Q: What does GGA-PBEsol give for IrCo3GeSi3 (space group R3) (at 4.5 GPa)?
A: The unit-cell edge length a is 6.338 Å, the c-axis lattice parameter is 7.873 Å, the density ρ is 9.567 g/cm3, the avg. NN distance rNN is 2.336 Å, the shortest Si nearest-neighbour distance is 2.325 Å and the distance from Si to its farthest first-shell neighbor is 2.913 Å.

Q: What does GGA-PBEsol give for YSc2F9 (space group #65)?
A: The unit-cell edge length a is 5.828 Å, the lattice parameter b is 17.50 Å, the c-axis lattice parameter is 4.146 Å, the density ρ is 2.748 g/cm3 and the avg. NN distance rNN is 2.027 Å.

Task: estimate the GGA-PBEsol result for Ta2NbVC3 (space group #160) (10 GPa).
Answer: unit-cell edge length a 3.047 Å, c-axis lattice parameter 29.24 Å, density ρ 11.48 g/cm3, avg. NN distance rNN 2.121 Å, shortest V nearest-neighbour distance 2.006 Å and distance from V to its farthest first-shell neighbor 2.006 Å

Task: estimate the r²SCAN result for Sn5Ge7 (space group C2).
Answer: unit-cell edge length a 8.915 Å, lattice parameter b 8.978 Å, c-axis lattice parameter 7.495 Å, density ρ 6.102 g/cm3, avg. NN distance rNN 2.589 Å and conventional unit cell angle β 90.34 deg

Q: What does r²SCAN give for HfWO5 (space group #25) (biaxially strained by +1% in the (001) plane)?
A: The unit-cell edge length a is 3.885 Å, the lattice parameter b is 13.34 Å, the c-axis lattice parameter is 3.871 Å, the density ρ is 7.320 g/cm3, the avg. NN distance rNN is 1.893 Å and the shortest O nearest-neighbour distance is 1.773 Å.

Task: estimate the GGA-PBE result for ScMnCo (space group #38) (biaxially strained by +2% in the (100) plane) (remark: doubtful).
Answer: unit-cell edge length a 8.132 Å, lattice parameter b 4.972 Å, c-axis lattice parameter 8.426 Å, density ρ 6.193 g/cm3, avg. NN distance rNN 2.556 Å and shortest Mn nearest-neighbour distance 2.346 Å

Q: What does GGA-PBE give for W2MoO9 (space group Cmmm) (-0.8% uniaxial strain along [001])?
A: The unit-cell edge length a is 7.464 Å, the lattice parameter b is 12.90 Å, the c-axis lattice parameter is 3.799 Å, the density ρ is 5.518 g/cm3, the avg. NN distance rNN is 1.908 Å and the shortest Mo nearest-neighbour distance is 1.899 Å.

Task: estimate the PBE+D3(BJ) result for SbSeI (space group #62) (biaxially strained by -1.2% in the (100) plane).
Answer: unit-cell edge length a 8.701 Å, lattice parameter b 4.058 Å, c-axis lattice parameter 10.28 Å, density ρ 5.997 g/cm3, avg. NN distance rNN 2.817 Å and shortest Sb nearest-neighbour distance 2.654 Å
Experimentally, SbSeI (Pnma) has a = 8.708, b = 4.131, c = 10.422 Å (on the paper's own axes). Experimentally, unstrained SbSeI (Pnma) has a density of 5.8 g/cm³ (single crystal).

Task: estimate the GGA-PBE result for GaInAsSb (space group #156) (biaxially strained by +0.75% in the (0001) plane).
Answer: unit-cell edge length a 4.418 Å, c-axis lattice parameter 21.45 Å, density ρ 5.239 g/cm3, avg. NN distance rNN 2.642 Å, shortest Sb nearest-neighbour distance 2.681 Å and distance from Sb to its farthest first-shell neighbor 2.871 Å

Q: What does GGA-PBEsol give for Ba3TaTi2O9 (space group Cmmm) (+1% uniaxial strain along [001])?
A: The unit-cell edge length a is 5.658 Å, the lattice parameter b is 16.97 Å, the c-axis lattice parameter is 4.051 Å, the density ρ is 7.108 g/cm3, the avg. NN distance rNN is 2.151 Å and the shortest Ti nearest-neighbour distance is 1.974 Å.

Task: estimate the GGA-PBEsol result for MoCr2Si6 (space group #21).
Answer: unit-cell edge length a 4.472 Å, lattice parameter b 7.702 Å, c-axis lattice parameter 6.406 Å, density ρ 5.547 g/cm3, avg. NN distance rNN 2.467 Å and shortest Cr nearest-neighbour distance 2.446 Å

Task: estimate the GGA-PBE result for Ni2GeSi (space group #31) (+1.5% uniaxial deformation along [100]).
Answer: unit-cell edge length a 3.444 Å, lattice parameter b 5.301 Å, c-axis lattice parameter 5.703 Å, density ρ 6.957 g/cm3, avg. NN distance rNN 2.322 Å and shortest Si nearest-neighbour distance 2.279 Å

Task: estimate the r²SCAN result for Hf5C4N (space group #166) (biaxially strained by +1.2% in the (0001) plane).
Answer: unit-cell edge length a 3.303 Å, c-axis lattice parameter 39.67 Å, density ρ 12.68 g/cm3, avg. NN distance rNN 2.291 Å, shortest N nearest-neighbour distance 2.343 Å and distance from N to its farthest first-shell neighbor 2.343 Å

Q: What does r²SCAN give for YTaO4 (space group P-4m2)?
A: The unit-cell edge length a is 3.568 Å, the c-axis lattice parameter is 5.384 Å, the density ρ is 8.086 g/cm3 and the avg. NN distance rNN is 2.099 Å.
Measurements on YTaO4 (phase not stated) find a density of 7.5 g/cm³ (Nb-activated phosphor).

Task: estimate the PBE+U result for Gd2Sm7Co6 (space group #148).
Answer: unit-cell edge length a 8.807 Å and c-axis lattice parameter 15.63 Å

Q: What does GGA-PBE give for tetragonal Zn3P2 (biaxially strained by -0.8% in the (001) plane)?
A: The unit-cell edge length a is 8.060 Å, the c-axis lattice parameter is 11.52 Å, the density ρ is 4.583 g/cm3, the avg. NN distance rNN is 2.363 Å, the shortest Zn nearest-neighbour distance is 2.334 Å and the distance from Zn to its farthest first-shell neighbor is 2.613 Å.
Measurements on unstrained Zn3P2 (tetragonal, P42/nmc) find a = 8.097, c = 11.45 Å and a density of 4.54 g/cm³ (X-ray).

Task: estimate the GGA-PBEsol result for ZrPtSiP (space group P4/nmm).
Answer: unit-cell edge length a 3.704 Å, c-axis lattice parameter 9.287 Å, density ρ 9.000 g/cm3 and avg. NN distance rNN 2.608 Å

Q: What does GGA-PBEsol give for LiNbO3 (space group P21/c)?
A: The unit-cell edge length a is 6.196 Å, the lattice parameter b is 8.191 Å, the c-axis lattice parameter is 9.421 Å, the density ρ is 4.108 g/cm3, the avg. NN distance rNN is 1.903 Å and the conventional unit cell angle β is 90.12 deg.
In the lab, LiNbO3 (R3c) shows a density of 4.64 g/cm³ (298 K).

Q: What does PBE+U give for FeCoTe3O8 (space group #5)?
A: The unit-cell edge length a is 12.87 Å, the lattice parameter b is 5.348 Å, the c-axis lattice parameter is 11.81 Å and the conventional unit cell angle β is 98.10 deg.

Q: What does r²SCAN give for Li2AsPS6 (space group Cm) (+2% biaxial strain in the (100) plane)?
A: The unit-cell edge length a is 11.40 Å, the lattice parameter b is 7.180 Å, the c-axis lattice parameter is 6.752 Å, the density ρ is 2.331 g/cm3, the avg. NN distance rNN is 2.165 Å and the shortest As nearest-neighbour distance is 2.101 Å.

Q: What does r²SCAN give for Cd2STe (space group P3m1) (P3m1 order with 25% unlike pairs)?
A: The unit-cell edge length a is 4.402 Å, the c-axis lattice parameter is 14.36 Å, the density ρ is 5.300 g/cm3 and the avg. NN distance rNN is 2.645 Å.

Task: estimate the r2SCAN+D3(BJ) result for ScSbSeTe2 (space group #11) (biaxially strained by -1.5% in the (001) plane).
Answer: unit-cell edge length a 7.273 Å, lattice parameter b 3.990 Å, c-axis lattice parameter 10.57 Å, density ρ 5.604 g/cm3, avg. NN distance rNN 2.760 Å and shortest Sc nearest-neighbour distance 2.663 Å

Task: estimate the r²SCAN result for Au4AgIn2Sn (space group #25).
Answer: unit-cell edge length a 3.605 Å, lattice parameter b 4.317 Å, c-axis lattice parameter 10.66 Å, density ρ 12.46 g/cm3, avg. NN distance rNN 2.804 Å and shortest Ag nearest-neighbour distance 2.841 Å

Task: estimate the GGA-PBEsol result for ScIn2AlO6 (space group R3) (at 5 GPa).
Answer: unit-cell edge length a 5.240 Å, c-axis lattice parameter 13.88 Å, density ρ 5.999 g/cm3, avg. NN distance rNN 1.972 Å, shortest O nearest-neighbour distance 1.900 Å and distance from O to its farthest first-shell neighbor 2.255 Å